Simulation summary

Ba2MgH6 in P-3m1 by revTPSS -> average volume per atom 13.8 Å3/atom
K3RbCl4 in Cmmm by DFT (PBEsol) -> average volume per atom 31.6 Å3/atom
hexagonal SrPtZn in P-6m2 by PET-OMAD-S (machine-learned potential) -> average volume per atom 22.9 Å3/atom
graphite (C) in P63/mmc, +1% uniaxial strain along [1-100] by vdW-DF3-opt1 -> average volume per atom 8.7 Å3/atom; vs measured: unstrained C (P63/mmc): volume 8.82 Å³/atom (diffraction)
tetragonal Li2CuPS4 in I-4 by PET-OMAD-S+D3(BJ) (machine-learned potential) -> average volume per atom 17.4 Å3/atom
trigonal SrZn2P2 in P-3m1 by PET-MAD-S 1.6 (machine-learned potential) -> average volume per atom 20.5 Å3/atom
In5As2Sb3 in R3m by MACE-MPA-0 (machine-learned potential) -> average volume per atom 33.6 Å3/atom
tetragonal Ag5InF8 in I-4 by SevenNet-0 (machine-learned potential) -> average volume per atom 14.1 Å3/atom
In2AlP2Sb in P3m1 by r2SCAN+SOC -> average volume per atom 26.8 Å3/atom
monoclinic Si6GeCSn4 in C2, +2.4% biaxial strain in the (001) plane by PET-MAD-S 1.6 (machine-learned potential) -> average volume per atom 23.2 Å3/atom
tetragonal Ti3Pt3Ge2C in I-4m2 by DFT (r2SCAN) -> average volume per atom 16.5 Å3/atom
wurtzite-derived Mg2SbN3 in Cmc21 by DFT (PBEsol) -> average volume per atom 13.5 Å3/atom
tetragonal platinous sulfide by PET-OMat-S (machine-learned potential) -> average volume per atom 19.0 Å3/atom; vs measured: volume 18.36 Å³/atom (diffraction)
cubic CuSnSb in F-43m by DFT (r2SCAN) -> average volume per atom 23.1 Å3/atom
orthorhombic TaWNb in Amm2 by hybrid DFT (HSE06) -> average volume per atom 17.1 Å3/atom
orthorhombic Ga3Al2AsSb4 in Imm2, +1.5% uniaxial strain along [010] by PET-OMat-S (machine-learned potential) -> average volume per atom 29.0 Å3/atom